r²SCAN gives Nb2MnAl5 in P4/nmm a largest site-resolved magnetic moment of 3.65 μ_B, a saturation magnetic polarisation Js of 0.00 T, an unsigned degree of spin polarisation at EF of 0.00 % and an energetic preference for ferromagnetism over the lowest-lying alternative ordering of -76 meV per magnetic atom.

r2SCAN+rVV10 gives Mg3N2Se2V in P2_1/c, no. 14 (remark: the magnetic order is undecided) a largest site-resolved magnetic moment of 0.79 μ_B, a saturation magnetic polarisation Js of 0.10 T and an energetic preference for ferromagnetism over the lowest-lying alternative ordering of 0.0 meV per magnetic atom.

r²SCAN predicts that ReMn3C in Pm-3m has a largest site-resolved magnetic moment of 2.66 μ_B, a saturation magnetic polarisation Js of 0.00 T and an unsigned degree of spin polarisation at EF of 0.00 %.

r²SCAN predicts that BaCo4N2 in P1 (remark: the magnetic order is undecided) has a largest site-resolved magnetic moment of 2.01 μ_B, a saturation magnetic polarisation Js of 0.79 T, an unsigned degree of spin polarisation at EF of 30 % and an energetic preference for ferromagnetism over the lowest-lying alternative ordering of 0.0 meV per magnetic atom.

r²SCAN gives Ti10Mn7C2 in I4/mmm (remark: the magnetic order is undecided) a largest site-resolved magnetic moment of 2.82 μ_B, a saturation magnetic polarisation Js of 0.00 T, an unsigned degree of spin polarisation at EF of 0.00 % and an energetic preference for ferromagnetism over the lowest-lying alternative ordering of 0.0 meV per magnetic atom.

r2SCAN+rVV10 gives BS3SeV in C2/m, no. 12 (remark: the magnetic order is undecided) a largest site-resolved magnetic moment of 1.24 μ_B, a saturation magnetic polarisation Js of 0.14 T, an unsigned degree of spin polarisation at EF of 78 % and an energetic preference for ferromagnetism over the lowest-lying alternative ordering of 0.0 meV per magnetic atom.

r²SCAN gives Cr4Fe2Mn in I4/mmm, no. 139 a largest site-resolved magnetic moment of 2.98 μ_B, a saturation magnetic polarisation Js of 0.00 T and an unsigned degree of spin polarisation at EF of 0.00 %.

r²SCAN gives Mn3Sb8Zr in R-3, no. 148 a largest site-resolved magnetic moment of 3.66 μ_B, a saturation magnetic polarisation Js of 0.35 T, an unsigned degree of spin polarisation at EF of 26 % and an energetic preference for ferromagnetism over the lowest-lying alternative ordering of 9 meV per magnetic atom.

r2SCAN+rVV10 gives NbWS5 in P63mc (remark: the magnetic order is undecided) a largest site-resolved magnetic moment of 0.29 μ_B, a saturation magnetic polarisation Js of 0.07 T, an unsigned degree of spin polarisation at EF of 47 % and an energetic preference for ferromagnetism over the lowest-lying alternative ordering of 0.0 meV per magnetic atom.

r²SCAN predicts that ZnWSiN4 in R3m (remark: the magnetic order is undecided) has a largest site-resolved magnetic moment of 0.09 μ_B, a saturation magnetic polarisation Js of 0.04 T, an unsigned degree of spin polarisation at EF of 47 % and an energetic preference for ferromagnetism over the lowest-lying alternative ordering of 4 meV per magnetic atom.

r2SCAN+U gives FeF3 in Fd-3m a largest site-resolved magnetic moment of 4.10 μ_B, a saturation magnetic polarisation Js of 0.00 T and an energetic preference for ferromagnetism over the lowest-lying alternative ordering of -84 meV per magnetic atom. As measured, it has an ordered moment of 3.32 μB (for Fe, by neutron scattering). As measured, FeF3 (R-3c) has a saturation magnetisation of 0.004 T (300 K, weak net moment of antiferromagnet).

r2SCAN+U predicts that Ni3MoO6 in P-1 (remark: the magnetic order is undecided) has a largest site-resolved magnetic moment of 1.69 μ_B, a saturation magnetic polarisation Js of 0.00 T and an energetic preference for ferromagnetism over the lowest-lying alternative ordering of -64 meV per magnetic atom.

r2SCAN+U+rVV10 predicts that CoI7TiY in C2, no. 5 has a largest site-resolved magnetic moment of 2.56 μ_B, a saturation magnetic polarisation Js of 0.00 T and an energetic preference for ferromagnetism over the lowest-lying alternative ordering of -14 meV per magnetic atom.

r²SCAN gives NY3 in P6_3/mmc, no. 194 (remark: the magnetic order is undecided) a largest site-resolved magnetic moment of 0.37 μ_B, a saturation magnetic polarisation Js of 0.22 T and an unsigned degree of spin polarisation at EF of 24 %.

r²SCAN predicts that Mn4CoGa3 in Im-3m has a largest site-resolved magnetic moment of 3.60 μ_B, a saturation magnetic polarisation Js of 1.70 T and an unsigned degree of spin polarisation at EF of 32 %.

r²SCAN predicts that CuIrO3 in P-1 has a largest site-resolved magnetic moment of 0.48 μ_B, a saturation magnetic polarisation Js of 0.00 T, an unsigned degree of spin polarisation at EF of 0.00 % and an energetic preference for ferromagnetism over the lowest-lying alternative ordering of -33 meV per magnetic atom.